According to DFT (r2SCAN), AsGa2In3N4 (R3m) (ε_[0001] = +0.75%, uniaxial) has a density of states N(E) averaged over approximately EF ± 0.2 eV of 0.053 states/eV per atom, a strain energy of 0.515 meV per atom and a uniaxial stress (tension positive) of 1.510 GPa.
At the MGGAC level, ZnSiN2 (R-3m) shows a hole eff. mass (directional harmonic avg.) of 0.687 m_e.
According to DFT (PBEsol), Li2Al (Cmcm) (on the lattice of Li2Ga) (remark: without LO-TO splitting) has a maximum zone-center phonon frequency (no LO-TO splitting) of 452 cm⁻¹.
At the evGW@r²SCAN level, ClSeY (F-43m) shows a theoretical Eg of 4.30 eV.
At the HSE12 level, Si2Sn (I-4m2) shows a theoretical Eg of 1.02 eV.
According to DFT (PBEsol), PdTi2Zn (I4/mmm) has a direction-averaged ρλ of 6.457 10⁻¹⁶ Ω m², a ρλ figure of merit for basal-plane transport of 5.715 10⁻¹⁶ Ω m², a ρλ along the c-axis of 8.723 10⁻¹⁶ Ω m², an isotropic Poisson ratio (VRH) of 0.373, an aggregate compressional wave velocity VP of 5.106 km/s and a polycrystalline shear wave velocity of 2.300 km/s.
At the rSCAN level, B4TaV (P6/mmm) ((2+2) SL) shows a volume of 8.5 Å3/atom.
At the DFT (PBEsol) level, BaCuLuSe3 (Cmcm) (remark: doubtful) shows a static dielectric constant ε0 of 16.2.
According to PBE0-1/3, Ba2H2Se (P-3m1) has a volume of 27.1 Å3/atom.
According to DFT (PBEsol), HgMgS4Sn2 (P2/m) (remark: without LO-TO splitting) has a maximum zone-center phonon frequency (no LO-TO splitting) of 247 cm⁻¹.
At the rev-vdW-DF2 level, Ca2Cu4SeTe3 (Cm) (at 3 GPa) shows a volume of 21.9 Å3/atom.
According to hybrid DFT (HSE06), HgBr3 (C2) (remark: doubtful: it relaxed to a cell whose proportions differ from the given one's by over 8%) has a ΔHf of -0.47 eV per atom.
According to r²SCAN+rVV10, Ni2O6SbSc (R3) ((11-20) plane strained biaxially by -1%) (remark: not the ground state) has a maximum site-projected spin moment of 1.675 Bohr magnetons. Experiment gives Ni2O6SbSc (R3) an ordered moment of 1.87 μB (for Ni, in a helical model with equal moments, at 1.7 K, by neutron diffraction, on a powder).
At the DFT (PBEsol) level, Br2Cl4Cs2Se (I4/mmm) shows a static dielectric constant ε0 of 7.6.
At the DFT (PBEsol) level, KNaSb2Zn2 (P-3m1) (remark: without LO-TO splitting) shows a maximum zone-center phonon frequency (no LO-TO splitting) of 214 cm⁻¹.
At the hybrid DFT (HSE06) level, B4Ca2Co4NO (Cmmm) (ε_[100] = +2.4%, uniaxial) shows a volume of 10.2 Å3/atom.
At the r²SCAN+rVV10 level, HgNi (Pm-3m) shows a density of states N(E) averaged over approximately EF ± 0.2 eV of 0.582 states/eV per atom and an average Fermi velocity of 5.765 10⁵ m/s.
At the DFT (r2SCAN) level, MnP-type PtGe (Pnma) (+1.5% biaxial strain in the (100) plane, other dimensions held) shows a density of states N(E) averaged over approximately EF ± 0.2 eV of 0.259 states/eV per atom, a strain energy of 7.565 meV per atom and an average in-plane stress (σxx + σyy)/2 (tensile > 0) of 4.700 GPa.
According to DD-r²SCANH, Al5As2P3 (R3m) ((0001)-plane biaxial strain: +1.5%, cell clamped out of plane) has a theoretical Eg (direct) of 3.198 eV.
At the DFT (PBEsol) level, HfNNb2 (P4/nmm) ((001) plane strained biaxially by +2%) (remark: without LO-TO splitting) shows a maximum zone-center phonon frequency (no LO-TO splitting) of 578 cm⁻¹.
At the LC-ωPBE level, Hf2PtS8Zr (C2/m) shows a theoretical Eg of 5.97 eV.
At the Stillinger-Weber (force field) level, Cd2HgSe3 (Imm2) shows a volume of 27.8 Å3/atom.
At the DFT (r2SCAN) level, 2H-CuO2Y shows a volume of 15.3 Å3/atom.
At the optB88-vdW level, SSe3Sn4 (Cm) (remark: doubtful: it includes the strain energy of another functional's geometry) shows a ΔHf of -0.35 eV per atom.